crystal	space group	case	functional	cell volume per atom [Å3/atom]	expt.
Ga1 In1 Lu3 N5	Imm2	-	DFT (PBEsol)	12.3	-
Cd1 F6 Rb1 Y1	P312	-	r²SCAN+D3(BJ)-ATM+SOC	19.6	-
In2PSb	C2/m	-	HISS+SOC	23.8	-
KOsF$_6$ (potassium hexafluoroosmate(V))	R$\bar{3}$	-	SevenNet-0 (machine-learned potential)	15.9	volume = 15.14 Å³/atom (diffraction)
Ba2 Sr1 Y1	Cmmm	-	DFT (r2SCAN)	50.6	-
Au7 Cu1	Fmmm	-	EAM (force field)	16.4	-
Bi1 Ga1 In1 P1	P3m1	-	r²SCAN+D3(BJ)	28.2	-
WPt3Cu2	P4/mmm	-	DFT (PBEsol)	13.9	-
SrCu2SiSSe3	P1	-	DFT (PBEsol)	21.8	-
Al2 Pd1	P$\bar{6}$2m	-	MEAM (force field)	14.0	-
Li2MgCl2Br2	Cmmm	-	hybrid DFT (HSE06)	21.7	-
Cu1 La1 O3	R$\bar{3}$c	[0001] axis strained uniaxially by -1.2%	PET-OMat-S (machine-learned potential)	11.7	unstrained Cu1 La1 O3 (R-3c): volume = 11.54 Å³/atom (diffraction)
Ba2SrHf2O7	I4/mmm	-	DFT (PBEsol)	15.3	-
Pd2Ni4ZnCd5	I4/mmm	at 6 GPa	DFT (r2SCAN)	14.3	-
LiNbO3-type ZnPbO$_3$	-	-	MACE-MPA-0 (machine-learned potential)	12.7	-
Lu2 O6 Pd1 Zn1	R$\bar{3}$	-	r²SCAN+rVV10	11.5	-